Within HSE06+D3, CaAgSeI in R-3m is found to have a softest optical mode frequency at q = 0 (negative if unstable) of 28.86 cm^-1.

Within r2SCAN, Cs3H2F in No. 71 (-0.75% equibiaxial strain in (001)) is found to have a lattice parameter along the a axis of 4.355 Å, a unit cell dimension b of 6.179 Å, a c lattice constant of 13.33 Å, a mass per unit volume of 3.885 g/cm³, a mean nearest-neighbor separation of 3.058 Å and a shortest Cs nearest-neighbour distance of 3.024 Å.

Within PET-OMat-S (machine-learned potential), Fe2Co in No. 164 (+1.5% equibiaxial strain in (0001)) (remark: without LO-TO splitting) is found to have a top zone-centre optical mode of 275 cm^-1.

CaAg2Se2 in I4/mmm was studied in PBEsol (remark: without LO-TO splitting), where its top zone-centre optical mode equals 173 cm^-1.

PbCdSe2 in No. 115 was studied in HSE06 (remark: without LO-TO splitting), where its top zone-centre optical mode equals 175 cm^-1.

ZnAl2HfO6 in R3 was studied in PBEsol (remark: without LO-TO splitting), where its top zone-centre optical mode equals 695 cm^-1.

Within r2SCAN+D3(BJ), MgLaScCd in No. 216 (+2% uniaxial strain parallel to [100]) is found to have a V/N of 26.3 Å^3/atom.

Within SCAN, MoNi2 in No. 63 is found to have a computed band-gap energy of 0.00 eV.

Within rVV10, MoV2S6 in No. 148 (+1.6% uniaxial strain parallel to [11-20]) is found to have a lattice parameter along the a axis of 5.620 Å, a c lattice constant of 17.59 Å, a mass per unit volume of 4.005 g/cm³, a mean nearest-neighbor separation of 2.384 Å, a shortest Mo nearest-neighbour distance of 2.436 Å and a distance from Mo to its farthest first-shell neighbor of 2.444 Å.

Within r2SCAN, FeB-type titanium monosilicide (under +2.25% shear between [100] and [010]) is found to have a softest optical mode frequency at q = 0 (negative if unstable) of 173.8 cm^-1.

Within optB88-vdW, Ca2CoNiIn4 in No. 38 is found to have a DOS within ~0.2 eV of EF of 0.671 states/eV per atom.

CsRbCa2Bi2 in No. 99 was studied in PBEsol, where its computed band-gap energy equals 1.00 eV.

AlB2-type hafnium diboride (+1.5% uniaxial strain parallel to [11-20]) was studied in HSE06, where its V/N equals 10.0 Å^3/atom. Measurements on unstrained HfB2 (P6/mmm) find a volume of 9.90 Å³/atom (diffraction).

KAgTiF6 in No. 149 (with the lattice vectors of KAgZrF6) was studied in PBEsol (remark: without LO-TO splitting), where its top zone-centre optical mode equals 566 cm^-1.

Within r2SCAN+D3(BJ), SnPt2S2Se4 in No. 12 is found to have an average distance d_avg from Se to the 3 nearest atoms of 2.537 Å.

AuIrSe2 in No. 166 was studied in PBEsol, where its electron effective mass equals 0.28 m₀.

Cu3Ni3Sn2 in No. 69 (+1.5% equibiaxial strain in (100)) was studied in optB88-vdW, where its computed band-gap energy equals 0.00 eV.

PtNiGa in No. 194 was studied in r2SCAN, where its V/N equals 13.1 Å^3/atom.

Within HSE06, β-Sn in I41/amd (+1% biaxial strain in the (110) plane) is found to have a V/N of 27.7 Å^3/atom. As measured, unstrained Sn (I41/amd) has a volume of 27.05 Å³/atom (diffraction).

Within PBEsol+DMFT, Fe3GeAl2 in No. 123 is found to have a maximum long-time d-shell magnetic moment in the paramagnetic phase of 0.499 μB, a highest instantaneous on-site magnetic moment of the d electrons of 1.686 μB and a QP mass enhancement of 1.555.

CdHgZn2Te3Se in No. 8 was studied in MACE-MPA-0+D3(BJ) (machine-learned potential), where its compression modulus equals 46 GPa.

chalcopyrite CGSe (-0.5% equibiaxial strain in (100)) was studied in PET-OMat-S (machine-learned potential), where its softest optical mode frequency at q = 0 (negative if unstable) equals 57.72 cm^-1.

Within r2SCAN, Sc2Co2Al in Immm is found to have a DOS within ~0.2 eV of EF of 0.780 states/eV per atom.

LiFeO2 (lithium iron dioxide) in No. 13 was studied in PET-OMat-S (machine-learned potential), where its V/N equals 9.4 Å^3/atom.

HgMnPd in No. 129 was studied in PBEsol+SOC (remark: not the ground state), where its DOS within ~0.2 eV of EF equals 0.690 states/eV per atom, its maximum local spin moment equals 2.812 μB and its largest magnitude of the atomic orbital moment μL equals 0.009 μB.

Within HSE06, AgCuGa2Te3S in Cm (+3% biaxial strain in the (001) plane) is found to have a computed lowest direct band-gap energy E_dir of 0.447 eV.

Be2Si2N3Sb in C2 was studied in r2SCAN, where its static dielectric constant ε0 equals 10.4.

Within PET-OMat-S (machine-learned potential), Pb2Sn2SSe3 in No. 25 is found to have a softest optical mode frequency at q = 0 (negative if unstable) of -90.48 cm^-1.

Within PBEsol, D022 tantalum trialuminide is found to have a DOS within ~0.4 eV of EF of 0.189 states/eV per atom.

Within HSE06, CaPtCN in No. 129 (with the lattice vectors of CaNiCN) is found to have a computed band-gap energy of 0.00 eV.

Within GFN1-xTB (tight binding), Al4As3Sb in P3m1 is found to have a V/N of 22.5 Å^3/atom.

TaRh2Ni in No. 123 was studied in HSE06, where its DOS within ~0.2 eV of EF equals 0.680 states/eV per atom, its Fermi-surface average of vF equals 3.406 10⁵ m/s, its Hill-averaged shear modulus GH equals 127.2 GPa, its Hill-averaged Young's modulus equals 330.4 GPa, its elastic stiffness coefficient c11 equals 382.3 GPa and its elastic stiffness coefficient c12 equals 217.0 GPa.